Computed values

Ti2Nb3N5 (R-3m), +1% biaxial strain in the (11-20) plane by r²SCAN -> average DOS within approximately ±0.2 eV of the Fermi level 0.453 states/eV per atom
WMoN2Br2 (P-6m2) by PBE+D3(BJ) -> V/N 14 A^3/atom
In₂SeS (#31) by MACE-MPA-0 (machine-learned potential) -> E_f -0.5 eV per atom
In3GaSb2As2 (R3m) by SevenNet-l3i5 (machine-learned potential) -> bulk elastic modulus 40 GPa
alpha-LiH₂N (#82), under 2 GPa pressure by GGA-PBEsol (remark: without LO-TO splitting) -> top zone-centre optical mode 3388 cm-1 [lab value: LiH2N (I-4) at ambient pressure: highest zone-centre phonon 3310 cm⁻¹ (powder, FT-IR transmission)]
Al₂Cu (#139), under 9 GPa pressure by GGA-PBEsol -> a-axis length 2.698 angstrom, c-axis length 10.94 angstrom, ρ 4.901 g/cm3, average nearest-neighbor distance 2.555 angstrom, shortest interatomic distance involving Cu 2.555 angstrom [lab value: Al2Cu (θ, tetragonal, I4/mcm) at ambient pressure: density 4.34 g/cm³]
HfZr₂TiO₈ (#21), [100] axis strained uniaxially by -1% by GGA-PBEsol -> V/N 13 A^3/atom
In₂NAs (#156), ε_biax = +1.5% in the (0001) plane, all other strains zero by PET-OMat-S (machine-learned potential) -> energy difference ΔE with respect to the unstrained lattice 4.294 meV atom⁻¹, average in-plane stress (tensile positive) 1.994 GPa
SrNi₄Sn₂ (#140) by GGA-PBE -> V/N 17 A^3/atom
CSi₃ (#63) by r²SCAN -> transverse elastic wave velocity in the polycrystal 6.043 km s⁻¹, elastic Debye temperature θD 808.3 K
tiemannite (mercuric selenide), -1.2% (001) biaxial strain by B3PW91 -> calculated band-gap energy 0.0 eV [lab value: unstrained HgSe (F-43m): band gap 0.0 eV (zero-gap material)]
NaSr₂NbS₆ (#225) by SevenNet-l3i5 (machine-learned potential) -> V/N 25 A^3/atom
ZrNbMn (Imma), -1.6% uniaxial strain along [001] by GGA-PBE -> average DOS within approximately ±0.2 eV of the Fermi level 0.893 states/eV per atom, spin polarization near the Fermi level 8.28 %, max. atomic spin moment ms 0.467 μ_B, energy difference ΔE with respect to the unstrained lattice 1.558 meV atom⁻¹, applied uniaxial stress (σ > 0 for tension) -1.673 GPa
Cu₂SeBr₂ (#47), under 4 GPa pressure by r²SCAN+D3(BJ) -> V/N 23 A^3/atom
δ-niobium mononitride by r²SCAN (remark: doubtful) -> average DOS within approximately ±0.2 eV of the Fermi level 0.460 states/eV per atom
ZrRuSi (#189), ε_biax = +3% in the (112̄0) plane, all other strains zero by r²SCAN -> average DOS within approximately ±0.2 eV of the Fermi level 0.432 states/eV per atom, energy difference ΔE with respect to the unstrained lattice 38.28 meV atom⁻¹, average in-plane stress (tensile positive) 12.11 GPa